First-principles data

Q: What does PBE give for Ta3NbCN3 in Cm (at 6 GPa)?
A: The average volume per atom is 13.0 A^3/atom.

Task: estimate the PBEsol result for Ga2AsSb in P3m1 (remark: without LO-TO splitting).
Answer: highest phonon wavenumber at q = 0 (without LO–TO splitting) 249 cm^-1

Task: estimate the PET-OMat-S (machine-learned potential) result for VIn3O6 in R3.
Answer: Voigt–Reuss–Hill shear modulus 58.94 GPa, E_Hill 157.5 GPa, elastic stiffness coefficient c11 263.3 GPa, elastic stiffness coefficient c12 145.6 GPa, elastic stiffness coefficient c13 108.3 GPa and elastic stiffness coefficient c33 210.4 GPa

Task: estimate the SevenNet-l3i5 (machine-learned potential) result for trigonal gallium aluminum nitride (GaAl2N3) in P-3m1 (+1.2% biaxial strain parallel to (0001)).
Answer: strain energy per atom 4.967 meV per atom and average in-plane stress (σxx + σyy)/2 (tensile > 0) 7.248 GPa

Task: estimate the PBEsol result for CuAu-ordered In0.5Ga0.5Sb (+2% biaxial strain parallel to (001)).
Answer: out-of-plane strain ε⊥ for the (001) orientation -2.096 %

Task: estimate the PBEsol result for cubic cesium silver yttrium chloride (Cs2AgYCl6) in Fm-3m (remark: without LO-TO splitting).
Answer: highest phonon wavenumber at q = 0 (without LO–TO splitting) 296 cm^-1

Q: What does r2SCAN give for ReTeMoO9 in Amm2 (on the lattice of CrTeMoO9) (remark: doubtful)?
A: The density of states within about 0.4 eV of the Fermi energy is 0.191 states/eV per atom.

Q: What does PBE give for MgMn2Ga7Sn2 in C2/c?
A: The average volume per atom is 18.3 A^3/atom.

Task: estimate the PBEsol result for orthorhombic ordered Nb0.5Ta0.5VSi2 in Pmmm (pressure: 16 GPa).
Answer: lattice parameter along the a axis 3.271 Å, cell length b 4.264 Å, lattice parameter c 7.483 Å, ρ_calc 7.767 g/cm^3, average nearest-neighbor distance 2.463 Å and shortest V–neighbor distance in the first coordination shell 2.438 Å

Task: estimate the PBE+D3 result for orthorhombic magnesium silicon nitride in Pna2_1 (+2% biaxial strain parallel to (010)).
Answer: hole effective mass (harmonic mean over directions) 1.443 m₀

Q: What does mBJ give for kyanite (Al2SiO5) (pressure: 4.5 GPa)?
A: The electron effective mass m* is 0.46 m₀.

Task: estimate the PBEsol result for KAg2PS4 in I-42m (at 2 GPa).
Answer: wavenumber of the lowest-lying optical phonon at the Brillouin zone centre (negative if imaginary) 21.74 cm^-1, orientationally averaged electronic relative permittivity εr,∞ 6.499 and long-wavelength index of refraction (isotropic average) 2.549

Task: estimate the MACE-MPA-0+D3(BJ) (machine-learned potential) result for tetragonal zirconium orthogermanate in I-4m2 (+4.5% biaxial strain parallel to (110)).
Answer: average volume per atom 13.3 A^3/atom
When unstrained ZrGeO4 (I41/a) is measured, the volume is 10.41 Å³/atom (diffraction).

Q: What does PBEsol give for orthorhombic yttrium scandium indium nitride (YSc2InN4) in Pmm2 (+1% biaxial strain parallel to (001))?
A: The average volume per atom is 12.5 A^3/atom.

Q: What does MACE-MPA-0 (machine-learned potential) give for cubic ordered Nb0.5Ta0.5 in Pm-3m?
A: The ΔHf is 0.00 eV/atom.

Q: What does PBE give for rhombohedral ordered Cd0.5Zn0.5O in R3m (+3% strain applied along the [0001] axis)?
A: The wavenumber of the lowest-lying optical phonon at the Brillouin zone centre (negative if imaginary) is 66.13 cm^-1.

Task: estimate the LAK result for monoclinic lead germanide (PbGe5) in C2/m (+1.5% strain applied along the [100] axis).
Answer: calculated bandgap 0.00 eV

Task: estimate the GW (G0W0@PBEsol) result for wurtzite magnesium telluride (+2.4% strain along [0001], no Poisson relaxation).
Answer: calculated minimum direct band gap 3.339 eV
Experimentally, unstrained MgTe (β, wurtzite, P63mc) has a band gap of 3.49 eV (direct).

Task: estimate the SevenNet-0 (machine-learned potential) result for rhombohedral ordered ScIn0.5Ga0.5O3 in R3.
Answer: elastic stiffness coefficient c44 64.35 GPa, VRH Poisson's ratio 0.326, longitudinal acoustic velocity (polycrystalline average) 7.023 km s⁻¹, transverse acoustic velocity vT in polycrystalline form 3.570 km s⁻¹ and ΘD (elastic) 523.5 K

Q: What does GFN1-xTB (tight binding) give for monoclinic platinum cobalt nickel silicide (PtCoNi2Si4) in Pm (-0.8% strain applied along the [010] axis) (remark: doubtful: it relaxed to a cell whose proportions differ from the given one's by over 8%)?
A: The strain energy per atom is 0.161 meV per atom and the uniaxial stress (tension positive) is -0.642 GPa.

Q: What does PBEsol give for NaLiNb2O6 in R3 (-0.75% biaxial strain in the (11-20) plane)?
A: The electron effective mass m* is 1.22 m₀.

Task: estimate the PBE+U result for orthorhombic strontium manganese niobium oxide (SrMn2Nb2O9) in Cmc2_1.
Answer: total magnetic moment per atom 0.57 μ_B/atom

Q: What does PET-OMat-S (machine-learned potential) give for orthorhombic ordered W0.75Mo0.25Se2 in Cmcm (remark: doubtful: it includes the strain energy of another functional's geometry)?
A: The configurational energy (Pmm2 ordering taken as zero) is 0.196 meV per atom.

Q: What does LDA give for rhombohedral antimony arsenide in R3m (under +1.5% shear between [11-20] and [0001])?
A: The density of states within about 0.2 eV of the Fermi energy is 0.072 states/eV per atom, the strain energy per atom is 0.848 meV per atom and the tangential stress is 0.711 GPa.